Calculated properties

When the Ba-Pt-Zn compound BaPt2Zn3 (P6/mmm) is calculated with r2SCAN+D3(BJ), the V/N is 19 Å3/atom.
When Al3GaP2As2 (Amm2) is calculated with HSE, the V/N is 22 Å3/atom.
When yttrium phosphide (Y5P) (C2/m) is calculated with PET-MAD-S 1.6 (machine-learned potential), the V/N is 31 Å3/atom.
When As2S3 (P21/c) is measured, the volume is 23.14 Å³/atom (diffraction). We ran PET-OMat-S+D3(BJ) (machine-learned potential) on orpiment (diarsenic trisulfide) and found that its V/N is 22 Å3/atom.
When titanium zinc silicide (Ti3Zn2Si) (P4/mmm) is calculated with r2SCAN+SOC, the V/N is 15 Å3/atom.
When ScBiAs2O8 (Pnc2) is calculated with GGA-PBEsol, the V/N is 12 Å3/atom.
We ran r2SCAN+D3(BJ) on AsOF (Pna21) and found that its V/N is 17 Å3/atom.
When Ba2Zn2AsSbF2 (P4mm) is calculated with DFT-LDA, the V/N is 21 Å3/atom.
Experimentally, MoIr3 (P63/mmc) has a volume of 14.29 Å³/atom (diffraction). When D019 MoIr3 is calculated with PET-OMat-S (machine-learned potential), the V/N is 15 Å3/atom.
We ran GGA-PBEsol on Pb2Hg4Se3S3 (P1) (+1% (001) biaxial strain) and found that its V/N is 29 Å3/atom.
We ran HISS on CaPtSiGe2 (I4mm) (+2.4% (110) biaxial strain) and found that its V/N is 19 Å3/atom.
We ran PET-OMat-S (machine-learned potential) on magnesium platinum silver antimonide (MgPt4AgSb) (P4/mmm) and found that its V/N is 18 Å3/atom.